Simulation summary

When Ga1 Ni1 U1 (P-62m) is measured, the volume is 17.32 Å³/atom (diffraction). r²SCAN predicts that Ga1 Ni1 U1 (#189) (remark: doubtful) has a volume per atom of 17.3 Å³/atom.
PET-OMAD-S (machine-learned potential) gives Al2 C2 Hf3 Ta1 (#187) a volume per atom of 15.7 Å³/atom.
MACE-MPA-0 (machine-learned potential) gives Pt3PdNi4 (Pmm2) a volume per atom of 13.5 Å³/atom.
r²SCAN gives Al3 Ni1 Pd1 Pt1 Zr3 (#190) a volume per atom of 17.1 Å³/atom.
Measurements on unstrained CaFCl (P4/nmm) find a volume of 17.23 Å³/atom (diffraction). GGA-PBEsol gives rorisite (CaFCl) (-2.4% (001) biaxial strain) a volume per atom of 16.5 Å³/atom.
PET-OMat-S (machine-learned potential) predicts that Ag4 Bi1 Cs4 Sb3 Tl4 (#160) has a volume per atom of 38.2 Å³/atom.
In experiments on unstrained Lu (P63/mmc), the volume is 29.69 Å³/atom (diffraction). GGA-PBEsol predicts that Lu (#194) (uniaxially strained by +1.5% along [11-20]) has a volume per atom of 27.8 Å³/atom.
r²SCAN predicts that Cd1 O4 Si1 Zn1 (#10) has a volume per atom of 10.0 Å³/atom.
BLYP predicts that Ag1 Al2 S4 (#111) (+1.5% (001) biaxial strain) has a volume per atom of 24.3 Å³/atom.
r2SCAN+D3(BJ) predicts that Hf1 Te6 Ti2 (#163) has a volume per atom of 28.1 Å³/atom.
PET-OMat-S (machine-learned potential) gives CsKCa2Bi2 (P4mm) a volume per atom of 44.3 Å³/atom.
HSE gives Au4 Mo1 (#139) a volume per atom of 16.9 Å³/atom.
r²SCAN predicts that Zr2PtNiSi4 (Cmc21) (+0.75% biaxial strain in the (001) plane) has a volume per atom of 15.9 Å³/atom.
GGA-PBEsol predicts that Be1 Ca1 P2 Sr1 (#36) has a volume per atom of 21.2 Å³/atom.
HSE predicts that N1 Pb1 Ti2 (#166) has a volume per atom of 15.1 Å³/atom.
r²SCAN gives Mo2 Ni1 Ru1 Si2 (#216) a volume per atom of 15.3 Å³/atom.
r²SCAN predicts that Ge1 Si3 Sn2 (#156) (-1% (0001) biaxial strain) has a volume per atom of 24.6 Å³/atom.
PET-OMAD-S (machine-learned potential) gives S2 Se2 Sn7 Te3 (#12) a volume per atom of 27.5 Å³/atom.
GGA-PBEsol gives Hf1 P4 Zr3 (#164) (P-3m1 ordering, 5% unlike pairs) a volume per atom of 18.0 Å³/atom.
Measurements on PuNi2 (Fd-3m) find a volume of 15.29 Å³/atom (diffraction). GGA-PBEsol gives MgCu2-type PuNi2 a volume per atom of 14.2 Å³/atom.
r²SCAN predicts that Ti5AgIn4 (P4/mmm) has a volume per atom of 18.6 Å³/atom.
SCAN predicts that SrPd3Au2 (P6/mmm) has a volume per atom of 19.5 Å³/atom.
PET-OMat-S (machine-learned potential) gives Co3 Ni3 Ru1 (#160) (+2.25% (0001) biaxial strain) a volume per atom of 11.8 Å³/atom.
PET-MAD-S 1.6 (machine-learned potential) gives Cu1 Mg4 Pd3 (#47) a volume per atom of 15.6 Å³/atom.
r2SCAN+D3(BJ) gives HfPt2SSe5 (Cm) a volume per atom of 22.3 Å³/atom.
PET-MAD-S 1.6 (machine-learned potential) predicts that Ge1 Pb1 Si1 (#164) (-1.2% (0001) biaxial strain) has a volume per atom of 26.1 Å³/atom.
r2SCAN+D3(BJ) gives Mo3 S2 Se6 W1 (#156) a volume per atom of 19.8 Å³/atom.
GGA-PBEsol predicts that NbMnRuGa (F-43m) (-1.5% biaxial strain in the (001) plane) has a volume per atom of 13.6 Å³/atom.
GGA-PBEsol predicts that O1 Pb2 Se1 (#129) has a volume per atom of 24.0 Å³/atom.
r²SCAN gives Cs1 O4 Rb2 Tc1 (#82) a volume per atom of 22.4 Å³/atom.
r2SCAN+SOC gives N2 Pb1 Zr1 (#166) a volume per atom of 14.8 Å³/atom.
HSE gives Ag1 Au1 Ca1 Se1 Si1 Te3 (#1) a volume per atom of 30.7 Å³/atom.